{"formula": "CrNi2Ga", "sg": "P4/mmm", "xc": "GGA-PBEsol", "E_form [eV atom⁻¹]": -0.12}
{"formula": "CaHgPH", "sg": "R-3m, rhombohedral", "xc": "MACE-MPA-0+D3(BJ) (machine-learned potential)", "average volume per atom [Å^3/atom]": 18.3}
{"formula": "C₃H₆N₈", "sg": "P-1, triclinic", "case": "at 1.5 GPa", "xc": "HSEsol", "remark": "doubtful", "hole conductivity effective mass (directional harmonic mean) [mₑ]": 2.987}
{"formula": "KTlAu₂I₄", "sg": "I222, orthorhombic", "case": "-1.2% biaxial strain in the (010) plane", "xc": "HSE", "computed electronic band gap [eV]": 3.52}
{"formula": "SnO", "sg": "Pca2₁, orthorhombic", "case": "+3% uniaxial strain along [100]", "xc": "rev-vdW-DF2", "average volume per atom [Å^3/atom]": 20.0, "expt.": "unstrained SnO (P4/nmm): volume 18.13 Å³/atom (296 K, diffraction)"}
{"formula": "Zr₂HfS₄Se₂", "sg": "Cm, monoclinic", "case": "on the lattice of Zr2TiS4Se2", "xc": "HSE06+D3(BJ)", "computed direct gap Eg,dir [eV]": 1.517}
{"formula": "CoNiMn₂", "sg": "P-6m2, hexagonal", "xc": "MACE-MPA-0 (machine-learned potential)", "remark": "without LO-TO splitting", "top zone-centre optical mode [cm^-1]": 245}
{"formula": "GeSb₄S₇", "sg": "P-3m1, trigonal", "case": "-0.75% biaxial strain in the (0001) plane", "xc": "rev-vdW-DF2", "effective mass of electrons [mₑ]": 0.20}
{"formula": "ordered HfS₁.₅Se₀.₅", "sg": "C2/m, monoclinic", "xc": "vdW-DF2", "computed direct gap Eg,dir [eV]": 0.849}
{"formula": "MgMnCoPt", "sg": "P-42m", "xc": "r²SCAN", "average volume per atom [Å^3/atom]": 14.1}
{"formula": "C₄H₂₄Cl₂N₈NiO₈Se₄", "sg": "P-1, triclinic", "case": "on the lattice of C4H24Cl2N8NiO8S4", "xc": "GGA-PBEsol", "net magnetization [Bohr magnetons per atom]": 0.04}
{"formula": "UFe₄Al", "sg": "F-43m, cubic", "xc": "GGA-PBEsol", "remark": "doubtful; without LO-TO splitting", "top zone-centre optical mode [cm^-1]": 347}
{"formula": "ordered Mg₀.₆Hg₀.₄Se₀.₂Te₀.₈", "sg": "R3m, rhombohedral", "case": "+2% biaxial strain in the (0001) plane, other dimensions held", "xc": "GGA-PBEsol", "hole conductivity effective mass (directional harmonic mean) [mₑ]": 0.115, "energy difference ΔE with respect to the unstrained lattice [meV/atom]": 7.301, "average in-plane stress (tensile positive) [GPa]": 1.744}
{"formula": "KInMo₂O₈", "sg": "P-3m1, trigonal", "case": "on the lattice of RbInMo2O8", "xc": "RS-DDH", "computed direct gap Eg,dir [eV]": 7.338}
{"formula": "U₂RhMg₈", "sg": "P4/mmm, tetragonal", "xc": "PET-OMat-S (machine-learned potential)", "remark": "without LO-TO splitting", "top zone-centre optical mode [cm^-1]": 284}
{"formula": "MgAlInPbO6", "sg": "R3", "xc": "MACE-MPA-0 (machine-learned potential)", "E_form [eV atom⁻¹]": -2.04}
{"formula": "K5PdAgO2", "sg": "P4/mmm", "xc": "r²SCAN", "E_form [eV atom⁻¹]": -0.74}
{"formula": "Sr₂AgHgBi₂", "sg": "P3m1, trigonal", "xc": "r²SCAN", "lattice parameter along the a axis [Å]": 4.917, "lattice parameter c [Å]": 18.19, "crystallographic density Dx [g/cm3]": 7.861, "mean nearest-neighbour distance [Å]": 3.097, "min. Ag–1NN distance [Å]": 2.840, "longest Ag–X distance (X = first-shell neighbor) [Å]": 2.844}
{"formula": "Ni₃Pt₄Cu", "sg": "P4/mmm, tetragonal", "case": "+1% uniaxial strain along [001]", "xc": "EAM (force field)", "energy difference ΔE with respect to the unstrained lattice [meV/atom]": 0.283, "σ_uniaxial (tensile > 0) [GPa]": 0.732}
{"formula": "Ag₂CdGeS₂Se₂", "sg": "Fmm2, orthorhombic", "xc": "HSE", "computed direct gap Eg,dir [eV]": 1.141}
{"formula": "K₂MnBr₄", "sg": "I4/mmm, tetragonal", "xc": "r²SCAN+rVV10", "remark": "not the ground state", "net magnetization [Bohr magnetons per atom]": 0.71}
{"formula": "SrB₂S₄", "sg": "Cccm, orthorhombic", "xc": "BEEF-vdW", "lowest zone-center optical phonon frequency (negative if imaginary) [cm^-1]": 49.58}
{"formula": "HfV₂C₂", "sg": "R-3m, rhombohedral", "xc": "RPA@r²SCAN", "remark": "doubtful: it includes the strain energy of another functional's geometry", "E_form [eV atom⁻¹]": -0.60}
{"formula": "Hf2ZrGe2", "sg": "P4/mbm", "xc": "HSE", "mean density of states in a window of roughly ±0.2 eV centred on EF [states/eV per atom]": 0.535}